DFT-HSE06 gives Sr5Nb4O15 (P-3c1) a lattice constant a of 5.654 Å and a lattice constant c of 22.990 Å. As measured, it has a = 5.655 Å (powder X-ray diffraction).
revPBE+D3 predicts that TbB4 (P4/mbm) has a lattice constant a of 7.046 Å and a lattice constant c of 3.990 Å. Measurements on it find a = 7.12, c = 4.042 Å (ThB4 type, single crystal, neutron diffraction).
B3LYP predicts that BaGa₂Ge₂O₈ (P2₁/c) has a lattice constant a of 8.878 Å, a lattice constant b of 10.056 Å, a lattice constant c of 9.520 Å and a cell angle β of 90.38 degrees.
DFT-PBEsol gives K₂CuIn₃Se₆ (C2/c) a lattice constant a of 11.444 Å, a lattice constant b of 11.445 Å, a lattice constant c of 21.340 Å and a cell angle β of 97.93 degrees.
BLYP gives SmBiW₂O₉ (Pnma) a lattice constant a of 33.284 Å, a lattice constant b of 5.809 Å and a lattice constant c of 4.079 Å. In experiments on it, a = 32.38, b = 5.664, c = 3.996 Å (293 K, diffraction, on the paper's own axes).
RPBE gives InBr (Cmcm) (remark: it relaxed far from the starting structure) a lattice constant a of 4.859 Å, a lattice constant b of 17.141 Å and a lattice constant c of 4.885 Å. Experimentally, InBr (Cmcm) has a = 4.46, b = 12.39, c = 4.73 Å (diffraction, on the paper's own axes).
LAK gives Ba₂YGaTe₅ (Cmc2₁) a lattice constant a of 4.552 Å, a lattice constant b of 20.892 Å and a lattice constant c of 14.490 Å. In experiments on it, a = 4.441, b = 20.035, c = 14.053 Å (153 K, diffraction, on the paper's own axes).
r²SCANh gives PrNi₅ (P6/mmm) a lattice constant a of 4.951 Å and a lattice constant c of 3.918 Å. Experiment gives PrNi5 (P6/mmm) a = 4.957, c = 3.976 Å (CaCu5 type).